First-principles data

Q: What does DFT-PBE give for HfZr3O8 (Pmm2)?
A: The volume per atom is 11.5 Å³ per atom.

Task: estimate the DFT (r2SCAN) result for HfWO5 (Pmn21) (uniaxial strain ε = -1% along [001]).
Answer: volume per atom 14.2 Å³ per atom

Q: What does DFT-PBE give for Fe2PtPd (P4/mmm) (AFM, alternating (001) planes)?
A: The volume per atom is 13.9 Å³ per atom.

Experiment gives unstrained AuCu (P4/mmm) a volume of 14.39 Å³/atom (diffraction).
Task: estimate the DFT (LDA) result for tetra-auricupride (AuCu) ((001) in-plane biaxial strain of +0.5%).
Answer: volume per atom 13.8 Å³ per atom

Q: What does MACE-MPA-0 (machine-learned potential) give for Ti3CoPd2Ge3 (Amm2)?
A: The volume per atom is 15.1 Å³ per atom.

Task: estimate the PET-OMat-S (machine-learned potential) result for HfTi4N5 (I4/m) (-4.5% biaxial strain in the (100) plane).
Answer: volume per atom 9.5 Å³ per atom

Q: What does LAK give for SnSi4CGe4 (R3m) (at p = 9 GPa)?
A: The volume per atom is 19.4 Å³ per atom.

Experimentally, unstrained Sn (I4/mmm) has a volume of 29.51 Å³/atom (diffraction).
Task: estimate the PET-OMat-S (machine-learned potential) result for bct Sn (I4/mmm) ((110) in-plane biaxial strain of -2.4%).
Answer: volume per atom 27.4 Å³ per atom

Q: What does DFT-PBEsol give for Cs2BaSnBr2Cl4 (I4/mmm)?
A: The volume per atom is 39.5 Å³ per atom.

Q: What does PET-OMAD-S (machine-learned potential) give for KCdSb (P4/nmm)?
A: The volume per atom is 31.0 Å³ per atom.

Q: What does DFT (r2SCAN) give for In5P2Sb3 (Imm2)?
A: The volume per atom is 31.1 Å³ per atom.

Task: estimate the PET-OMAD-S (machine-learned potential) result for Sn4GeS3Te2 (R3m) (+0.5% biaxial strain in the (0001) plane).
Answer: volume per atom 25.4 Å³ per atom

Task: estimate the MACE-MPA-0 (machine-learned potential) result for GaB5P6 (Cm) ((001) in-plane biaxial strain of -0.75%).
Answer: volume per atom 12.7 Å³ per atom

Task: estimate the Stillinger-Weber (force field) result for CdHgSe2 (R3m) ((0001) in-plane biaxial strain of -3%).
Answer: volume per atom 26.8 Å³ per atom

Task: estimate the DFT (r2SCAN) result for SnSi7 (Pm).
Answer: volume per atom 21.7 Å³ per atom

Q: What does MACE-MPA-0 (machine-learned potential) give for Co2HfSi2 (I4/mmm) ((001) in-plane biaxial strain of -4.5%)?
A: The volume per atom is 12.9 Å³ per atom.